{"compound": "α-bismuth ferrite", "method": "r2SCAN+rVV10", "magnetic moment per atom [μB/atom]": 0.00, "measured": "BiFeO3 (perovskite): saturation moment per atom 0.01 μB (in a saturating field, 5 K, weak ferromagnetism of canted antiferromagnet, epitaxial film, SQUID magnetometry)"}
{"compound": "FeMnSiN₃", "space_group": "P2₁, no. 4", "method": "r²SCAN", "magnetic moment per atom [μB/atom]": 0.00}
{"compound": "ordered Cs₀.₅K₀.₅Bi₂", "space_group": "P-6m2, no. 187", "method": "r²SCAN", "magnetic moment per atom [μB/atom]": 0.00}
{"compound": "GaLi₂NaP₂", "space_group": "P-4m2, no. 115", "method": "r2SCAN+rVV10", "magnetic moment per atom [μB/atom]": 0.00}
{"compound": "Al₂Fe₁₅Y₂", "space_group": "R-3m, no. 166", "method": "r²SCAN", "magnetic moment per atom [μB/atom]": 1.93}
{"compound": "TaHf₃LaO₁₀", "space_group": "Cm, no. 8", "method": "PBE", "magnetic moment per atom [μB/atom]": 0.00}
{"compound": "TiFeSiO₅", "space_group": "C2/c, no. 15", "method": "r²SCAN", "magnetic moment per atom [μB/atom]": 0.00}
{"compound": "barium aluminum tantalate", "space_group": "Fm-3m, no. 225", "method": "r²SCAN", "magnetic moment per atom [μB/atom]": 0.00}
{"compound": "perovskite UBaS₃", "method": "PBE", "magnetic moment per atom [μB/atom]": 0.40}
{"compound": "Ga₄IrNiSc", "space_group": "P4/mmm, no. 123", "method": "r²SCAN", "magnetic moment per atom [μB/atom]": 0.00}
{"compound": "cubic antiperovskite Na₃OCl", "method": "HSE06", "magnetic moment per atom [μB/atom]": 0.00}
{"compound": "NiMnSi", "space_group": "P4/nmm, no. 129", "method": "r2SCAN+rVV10", "magnetic moment per atom [μB/atom]": 1.00, "measured": "NiMnSi (orthorhombic Co2P type, Pnma): saturation moment per atom 0.837 μB (powder, Faraday method)"}
{"compound": "AuPtCr₂", "space_group": "Pmmm, no. 47", "method": "PBE", "magnetic moment per atom [μB/atom]": 0.00}
{"compound": "BiPt2Te3", "space_group": "P-3m1", "method": "r2SCAN+rVV10", "magnetic moment per atom [μB/atom]": 0.00}
{"compound": "calcite-type vanadium borate", "method": "r2SCAN+rVV10", "magnetic moment per atom [μB/atom]": 0.40, "measured": "net moment 0.362 μB/atom (from static magnetisation)"}
{"compound": "Ag₃Cs₃P₂", "space_group": "P6₃/mmc, no. 194", "method": "r²SCAN", "magnetic moment per atom [μB/atom]": 0.00}